{"formula": "Al3 Ga5 O14 Pd1(10-1) slab", "sg": "#8", "xc": "r2SCAN", "remark": "may be polar", "surface energy per unit area [J m⁻²]": 1.47}
{"formula": "Li1 Mg2 N4 Sc1 Sr2", "sg": "#4", "xc": "HSE06", "calculated Eg [eV]": 2.78}
{"formula": "Ni3 Th1", "sg": "#194", "xc": "r2SCAN+rVV10", "magnetic moment [μB per atom]": 0.00}
{"formula": "Cu1 Na1 O2", "sg": "#63", "xc": "r2SCAN+U", "cell volume per atom [Å³/atom]": 12.9, "lab value": "Cu1 Na1 O2 (C2/m): volume 11.44 Å³/atom (diffraction)"}
{"formula": "spinel MgV2O4", "sg": "#227", "xc": "r2SCAN", "remark": "the magnetic order is undecided", "magnetic moment [μB per atom]": 0.00}
{"formula": "BiZnAsO6", "sg": "P-31c", "xc": "HSE06", "calculated Eg (direct) [eV]": 0.20, "calculated electronic band gap Eg with SOC included [eV]": 0.22}
{"formula": "Ba2 Cr2 O13 Ti4", "sg": "#12", "xc": "HSE06", "ΔEf [eV atom⁻¹]": -3.04}
{"formula": "BaRu2Si2", "sg": "Fddd", "xc": "r2SCAN", "ΔEf [eV atom⁻¹]": -0.72}
{"formula": "LuY8Mn7O24", "sg": "P-1", "xc": "r2SCAN+U", "highest magnetic moment on any atom [μ_B]": 3.39, "magnetization [T]": 0.70, "energetic preference for ferromagnetism over the lowest-lying alternative ordering [meV per magnetic atom]": 6}
{"formula": "TiTa2CN2", "sg": "P63/mmc", "xc": "r2SCAN", "magnetic moment [μB per atom]": 0.00}
{"formula": "Al1 Mn8 N16 Si7", "sg": "#82", "case": "V(N)^×", "xc": "r2SCAN", "vacancy-induced Δμ_tot [μ_B]": 0.23}
{"formula": "Hf2 Ni1", "sg": "#140", "xc": "r2SCAN", "cell volume per atom [Å³/atom]": 17.7, "lab value": "volume 17.95 Å³/atom (diffraction)"}
{"formula": "C31 Lu6 Zr26", "sg": "#221", "xc": "r2SCAN", "highest magnetic moment on any atom [μ_B]": 0.02, "magnetization [T]": 0.01, "absolute spin polarisation at the Fermi level [%]": 9}
{"formula": "C1 Ga2 Ta2", "sg": "#164", "xc": "r2SCAN", "density [g/cm³]": 11.50, "E_coh [eV atom⁻¹]": 6.16, "total DOS at the Fermi energy [per eV per atom]": 0.449}
{"formula": "Rb2 S1 Te1", "sg": "#160", "xc": "r2SCAN+rVV10", "density [g/cm³]": 3.51, "energy above the convex hull of competing phases [meV per atom]": 93, "E_coh [eV atom⁻¹]": 2.80}
{"formula": "As4 Fe6 Mo1", "sg": "#107", "xc": "r2SCAN", "magnetic moment [μB per atom]": 0.00}
{"formula": "Ca3 Mg21 Mn4 O32", "sg": "#65", "xc": "HSE06", "highest magnetic moment on any atom [μ_B]": 2.66, "magnetization [T]": 0.00, "energetic preference for ferromagnetism over the lowest-lying alternative ordering [meV per magnetic atom]": -2}
{"formula": "ZnAl", "sg": "R-3m", "xc": "r2SCAN, for its lowest face", "specific surface energy [J m⁻²]": 0.72, "work function [eV]": 4.10}
{"formula": "Y12Hf11WN24", "sg": "P-3m1", "xc": "r2SCAN", "remark": "the magnetic order is undecided", "highest magnetic moment on any atom [μ_B]": 0.23, "magnetization [T]": 0.01, "absolute spin polarisation at the Fermi level [%]": 9, "energetic preference for ferromagnetism over the lowest-lying alternative ordering [meV per magnetic atom]": -1}
{"formula": "Ag1 Al3 Sc1(151) slab", "sg": "#65", "xc": "r2SCAN", "vacuum work function [eV]": 4.06}
{"formula": "Bi1 Cs1 Mg1", "sg": "#62", "xc": "r2SCAN+rVV10", "ΔEf [eV atom⁻¹]": -0.54}
{"formula": "Bi6CuHf6S19Cl5", "sg": "P21/m", "xc": "r2SCAN+rVV10", "bulk modulus K [GPa]": 32}
{"formula": "Ba1 Cl2 Ga2 Ge2 Mg3 O10", "sg": "#2", "xc": "a search for surface states (r2SCAN)", "remark": "may differ on a face or cut of like energy", "calculated band gap narrowing due to unoccupied surface states [eV]": 0.00, "calculated intrusion of filled surface bands into the bulk gap [eV]": 0.46, "calculated combined extension of occupied and unoccupied surface states into the gap [eV]": 0.46}
{"formula": "Al6 Ni3 Ru2", "sg": "#139", "xc": "r2SCAN", "magnetic moment [μB per atom]": 0.00}